Within LDA, AlVO4 (F-43m) is found to have a theoretical electronic band gap of 3.51 eV.

Within vdW-DF2, Ti3Cd (P63/mmc) is found to have a theoretical electronic band gap of 0.00 eV.

Within HISS, LiInSSe (I212121) is found to have a theoretical electronic band gap of 3.33 eV.

Within evGW0@r²SCAN, Cs2HfCl4Br2 (I4/mmm) is found to have a theoretical electronic band gap of 6.83 eV.

Within r²SCAN+D3(BJ)+SOC, Y3GaO6 (Cmc21) (at a pressure of 8 GPa) is found to have a theoretical electronic band gap of 4.61 eV. Experimentally, Y3GaO6 (Cmc21) at ambient pressure has a band gap of 5.49 eV (powder, UV-visible absorption).

Within HSE, Ga2Al3P2As3 (R3m) is found to have a theoretical electronic band gap of 1.96 eV.

ScTi2Zn6 (P6/mmm) was studied in LDA, where its theoretical electronic band gap equals 0.00 eV.

Y2RuNi (P4/mmm) was studied in HSE, where its theoretical electronic band gap equals 0.00 eV.

Within BLYP+D3, CaSrGe (F-43m) is found to have a theoretical electronic band gap of 0.97 eV.

Co2LiSn (Fm-3m) (same cell size and shape as Co2FeSn) was studied in HSE12s, where its theoretical electronic band gap equals 0.00 eV.

AuAlS2 (C2/c) was studied in evGW0@PBEsol, where its theoretical electronic band gap equals 1.33 eV.

Within HSE, monoclinic Ga2O3 ((001) biaxial strain, ε_∥ = +2%, ε_⊥ = 0) is found to have a theoretical electronic band gap of 3.83 eV. When unstrained Ga2O3 (C2/m) is measured, the band gap is 4.85 eV (300 K).

Within HSE, In3AlSb4 (R3m) is found to have a theoretical electronic band gap of 0.65 eV.

Within HSE06+D3(BJ), W4S3Se5 (P3m1) ((0001) biaxial strain, ε_∥ = +2.4%, ε_⊥ = 0) is found to have a theoretical electronic band gap of 0.55 eV.

Hg2Zn4S3Se3 (P3m1) (-1% uniaxial strain along [0001]) was studied in DD-r²SCANH, where its theoretical electronic band gap equals 1.78 eV.

NiSe2 (P-3m1) ((0001) in-plane biaxial strain of +1.2%) was studied in PBEsol+DMFT, where its theoretical electronic band gap equals 0.00 eV.